Calculated properties

bunsenite (NiO) by r2SCAN+rVV10 => maximum local magnetic moment 1.57 Bohr magnetons, μ0M 0.00 T, FM stabilisation energy against the most favourable competing order -173 meV per magnetic atom [expt.: ordered moment 1.77 μB (rocksalt (cubic), antiferromagnetic, for Ni)]
tetragonal Mo4 N3 (I4/mmm, #139) by r²SCAN => calculated density 9.14 g cm⁻³, decomposition energy ΔEd (compound minus competing phases) 219 meV per atom, density of states at the Fermi energy 0.65 per eV per atom
trigonal In1 N1 O1 Zn1 (P3m1, #156) by r²SCAN => net spin moment 0.00 μ_B/atom
hexagonal Ge1 Y2 (P6̄2m, #189) by r2SCAN+rVV10 => net spin moment 0.66 μ_B/atom
GeSi2O6 (C2/c) by r²SCAN => V/N 14.0 Å^3/atom
MgHg2CdTe4 (I-4), temperature: 300 by r²SCAN => κL along c at room temperature (r2SCAN-BTE) 0.76 W/mK
monoclinic Mn1 O6 Sr2 W1 (P2₁/c, #14) by r2SCAN+U => V/N 13.0 Å^3/atom [expt.: volume 12.92 Å³/atom (diffraction)]
ScFe3Si2 (P6/mmm), (21-32) surface by r²SCAN => WF 4.22 eV
rhombohedral ordered GaSb₀.₅P₀.₅ (R3m, #160) by r²SCAN => calculated density 4.97 g cm⁻³, decomposition energy ΔEd (compound minus competing phases) 91 meV per atom, cohesive energy Ec 3.19 eV per atom
DyFeO3 (Pm-3m) by r2SCAN+U (remark: 4f moments left out) => net spin moment 0.00 μ_B/atom
trigonal Hf2 N3 Nd1 (P3̄m1, #164), (101̄3) slab by r²SCAN => WF 2.24 eV
YPtBi (F-43m) by r²SCAN => net spin moment 0.00 μ_B/atom
trigonal P4 Pd2 Sr3 Zn2 (P3̄m1, #164) by r²SCAN => G 41 GPa, Young's modulus of elasticity 104 GPa
orthorhombic Ni1 Si3 Y1 (Cmmm, #65) by r²SCAN => formation energy per atom -0.71 eV per atom
cubic Ag4 Li4 Mg1 Pd6 Si16 (F4̄3m, #216) by r²SCAN => V/N 15.6 Å^3/atom
monoclinic Bi1 Ga1 S3 (P2₁/m, #11) by AMSET without the carriers' screening of phonons (r2SCAN's bands fitted to HSE06's, with spin-orbit coupling) => polar optical phonon (POP) fraction of intrinsic electron scattering at 600 K 94 %, n-type power factor anisotropy at 600 K (AMSET, best-axis peak over worst-axis value at the same doping) 15.8, maximum n-type power factor along the best axis at 600 K (AMSET) 6.7 μW/(cm K²), electron conductivity σn at 600 K (10¹⁹ electrons/cm³, AMSET) 14 S/cm, electron drift mobility μ computed using AMSET at a carrier density of 10¹⁹ cm⁻³ and 600 K 8 cm²/Vs
monoclinic Na1 O14 Sb2 Sm3 Ti2 (P2/c, #13) by r²SCAN => calculated density 6.28 g cm⁻³, decomposition energy ΔEd (compound minus competing phases) -11 meV per atom
Sc3Tc (P63/mmc) by r2SCAN+rVV10 => calculated density 4.89 g cm⁻³, decomposition energy ΔEd (compound minus competing phases) 130 meV per atom, cohesive energy Ec 4.86 eV per atom, density of states at the Fermi energy 0.62 per eV per atom
tetragonal Ag1 Bi2 Gd1 (P4/nmm, #129) by Meep, on r2SCAN => WGP extinction ratio at 193 nm 15.6 dB, WGP transmittance at 193 nm 28 %
orthorhombic Cu2 Te4 Tl2 Zr1 (C222, #21) by r2SCAN+rVV10 => largest principal value of the r2SCAN BTE lattice thermal conductivity tensor at room temperature 0.39 W/mK
tetragonal As2 Mn1 Ni7 (I4/mmm, #139) by r²SCAN => formation energy per atom -0.18 eV per atom
orthorhombic K2 O3 Ti1 (Cmcm, #63) by r2SCAN with the gap of HSE06, with independent particles => Im(ñ) of the film at 633 nm 0.00, refractive index n of the film at 633 nm 1.81
tetragonal Ge1 Rh4 Zn3 (P4/mmm, #123), element: Zn by PBEsol, harmonic => minimum PBEsol ω_opt at Γ (< 0 if imaginary) 105 cm^-1, PBEsol maximum zone-center phonon frequency without the nonanalytic term 265 cm^-1, lowest phonon frequency at cell-doubling q-points (PBEsol, negative if imaginary) 79 cm^-1, most negative phonon frequency (PBEsol, 0 if no imaginary modes) 0 cm^-1, highest phonon frequency calculated with PBEsol 267 cm^-1, mean vibrational frequency calculated with the PBEsol functional 173 cm^-1
tetragonal In2 Sb4 Sn1 Zn1 (I4̄2m, #121) by HSE06+D3 => V/N 31.7 Å^3/atom